First-principles data

Rb₂K₄Mg₃Si₃Te₆Se₆ (Cmm2, #35) by r2SCAN+rVV10 -> mean atomic volume 29.9 A^3/atom
ordered TiGa₀.₅Al₀.₅ (P4/mmm, #123) by r²SCAN -> root-mean-square Fermi speed ⟨v_F²⟩^(1/2) 4.58 10⁵ m/s, Drude plasma frequency for E ∥ a 5.12 eV, plasma frequency ωp along b 5.12 eV, plasma frequency along the c axis 4.34 eV
cinnabar-type mercury selenide by r²SCAN -> bulk modulus B 16 GPa; vs expt.: HgSe (F-43m): bulk modulus 50 GPa
Sr₂CaPtAsTe₂ (P6₃/mmc, #194), neutral missing calcium atom (VCa), Ca-rich by r²SCAN -> energy of formation 5.90 eV
AgMg4GaS6 (P3) by r²SCAN -> magnetic moment 0.00 μB/atom
cristobalite-type BPO4 (I-4), (100) surface by r²SCAN -> ionization potential 9.24 eV
Ni2PtAl3 (Cmmm), (001) surface, no spin by r²SCAN -> workfunction 4.39 eV
PdAg2Se (Cmcm) by r²SCAN -> computed band-gap energy 0.00 eV
Rh₂ZnTe (001) (P4/nmm, #129) by r²SCAN -> workfunction 4.50 eV
YPdIn₂ (010) (Cmcm, #63), another cut by r²SCAN -> surface energy per unit area 1.06 J/m2
Hf₃GeO₈ (P-43m, #215) by HSE -> computed band-gap energy 6.12 eV
CdIn2GeP4 (I-42m) by a learned potential, on slabs that it relaxed and DFT didn't -> ⟨γ⟩_Wulff (MLIP-relaxed slabs, not DFT-relaxed) 0.91 J/m2, Wulff area fraction of the main facet family from slabs relaxed with a machine-learning potential but not with DFT 44 %, flatness of the equilibrium crystal shape from slabs relaxed with a machine-learning potential rather than DFT 1, equilibrium morphology elongation (slabs optimised with an ML potential, not with DFT) 1, Wulff shape sphericity (MLIP-relaxed slabs, no DFT relaxation) 0.95
Ir₂Zn₂Sb (Pcca, #54) by r²SCAN -> formation energy per atom -0.13 eV/atom
Rh₂Ir₂Si₃As (100) (P2₁/c, #14) by r²SCAN -> surface energy per unit area 0.69 J/m2
Ba7AgGa5Se15 (P31c) by an estimate of Ce³⁺'s light (r2SCAN+U ΔSCF and a learned potential's force constants) -> estimated Ce³⁺ Stokes shift 0.20 eV, est. emission FWHM per band (Ce³⁺ doublet, 300 K) 169 meV
PbPtBr₆ (C2/c, #15) by r2SCAN+rVV10 -> formation energy per atom -0.62 eV/atom
lanthanum tantalate (I4₁/a, #88), start: HSE06 by G0W0 from HSE06 -> minimum direct G0W0 band gap (HSE06 starting point) 7.47 eV, Eg^dir − Eg (HSE06+G0W0) 0.01 eV
Sb₃AsS₆ (Pmc2₁, #26) by r2SCAN+rVV10 -> formation energy per atom -0.26 eV/atom
β-InSe (P63/mmc) by rev-vdW-DF2 -> formation energy per atom -0.48 eV/atom; vs expt.: InSe (R3m): formation enthalpy -118 kJ/mol, or -0.611 eV per atom (at 298 K)
Ba₃SiO₄ (I4/mcm, #140) by r²SCAN -> mean atomic volume 19.0 A^3/atom
LiTiSiN₃ (Cc, #9) by r²SCAN -> magnetic moment 0.00 μB/atom
Mg₂Sn₅Te₈ (0001) (R-3m, #166) by r²SCAN -> workfunction 6.26 eV
LuSn₂NbO₆ (R3, #146) by r²SCAN -> mean atomic volume 17.9 A^3/atom
Ti₈OsSi₁₅O₄₈ (P1, #1) by r2SCANh -> magnetic moment 0.00 μB/atom
Ti6PbC5 (P63/mmc) by r²SCAN -> magnetic moment 0.00 μB/atom
CsCl-type thorium monotelluride by r2SCAN+rVV10 -> mean atomic volume 28.4 A^3/atom; vs expt.: volume 28.02 Å³/atom (diffraction)
gadolinium aluminum garnet (Ia-3d, #230) by an estimate of Ce³⁺'s light (PBEsol ΔSCF and a learned potential's force constants, scaled to measurement) -> est. Ce(III) 5d-to-4f transition energy in emission 2.35 eV
BaPa2O6 (Pnma) by r²SCAN -> static k value 16.4
CeRhAuSi (Cmcm), anion: Si by r²SCAN -> hydrolysis energy (forming SiH₄) -1.61 eV per H₂O
Sc₇Pd₄₀BeSn₈ (110) (I4/mmm, #139) by r²SCAN -> surface energy per unit area 1.48 J/m2
K₂PbZnO₄ (Pc, #7) by r²SCAN -> density 5.06 g cm⁻³, E_hull (compound itself excluded from the hull) 47 meV atom⁻¹, cohesive energy Ec 3.58 eV/atom
CoHf₂₉N₄₀ (C2/m, #12) by r²SCAN -> bulk modulus B 204 GPa